Calculated properties

Cd2SnSe2S2 (Fmm2) / PET-OMAD-S (machine-learned potential) / formation energy from the elements -0.5 eV atom⁻¹
TaRh$_2$Zn (Pmmm) / HSE / lowest zone-center optical phonon frequency (negative if imaginary) 101.6 1/cm
Ba4AsBr2Cl3 (Imm2) / r²SCAN / formation energy from the elements -2.5 eV atom⁻¹
PdAlSn (F-43m) / GGA-PBEsol / DOS within ~0.4 eV of E$_F$ 0.324 states/eV per atom / maximum zone-centre vibrational frequency of the computational cell 235.9 1/cm / enthalpy of mixing ΔH$_{mix}$ from the Fm$\bar{3}$m end members PdAl$_2$ and PdSn$_2$ 0.614 meV atom⁻¹
TiV$_2$N (P4/nmm) / DFT-LDA / formation energy from the elements -1.1 eV atom⁻¹
L12 FePd3 (Pm-3m), +3% biaxial strain in the (110) plane / GGA-PBEsol / lowest zone-center optical phonon frequency (negative if imaginary) 111.8 1/cm
ordered Mg$_{0.75}$Hg$_{0.25}$O (Imm2) / r²SCAN / computed energy gap 1.2 eV
Mg$_3$SrO$_4$ (Cmmm) / r²SCAN / lowest zone-center optical phonon frequency (negative if imaginary) 132.1 1/cm
CsClF$_6$ (R$\bar{3}$m), -2% uniaxial strain along [11-20] / r²SCAN / ρ$_{calc}$ 3.293 g/cm³ / nearest-neighbor distance averaged over all atoms 1.973 Å / shortest Cl–X distance (X in the first shell) 1.794 Å / longest Cl bond length in the first coordination shell 1.800 Å
Mo$_2$GaC (P$\bar{6}$m2) / PET-OMAD-S (machine-learned potential) / volume per atom 13 Å³/atom
Fr$_2$Ag$_3$I$_2$Br$_3$ (C2/m) / HSE / volume per atom 39 Å³/atom
cubic boron monophosphide, +2% uniaxial strain along [110], other dimensions held / r²SCAN (remark: without LO-TO splitting) / highest optical phonon frequency at Γ 814 1/cm; vs experiment: unstrained BP (zinc blende, F-43m): highest zone-centre phonon 794 cm⁻¹ (300 K, Raman scattering)